First-principles data

BiFeO3 (bismuth ferrite) in P4mm, tetragonal (+0.8% biaxial strain in the (001) plane) was studied in rev-vdW-DF2, where its volume equals 13.2 Å^3/atom. Experimentally, unstrained BiFeO3 (R3c) has a volume of 12.40 Å³/atom (10 K, diffraction).